Q: What does PBE+D3(BJ) give for ordered In<sub>0.5</sub>Ga<sub>0.5</sub>Se (R3m, #160) (under biaxial strain of -2.4% in the (0001) plane)?
A: The volume is 26 Å³/atom.

Task: estimate the PET-OMat-S (machine-learned potential) result for ZrHf<sub>2</sub>Er (Pmm2, #25).
Answer: volume 24 Å³/atom

Q: What does rev-vdW-DF2 give for ordered In<sub>0.5</sub>Ga<sub>0.5</sub>ClBr (C2/m, #12)?
A: The volume is 27 Å³/atom.

Task: estimate the r2SCAN result for hexagonal close-packed platinum.
Answer: volume 15 Å³/atom
Experimentally, Pt (Fm-3m) has a volume of 15.09 Å³/atom (diffraction).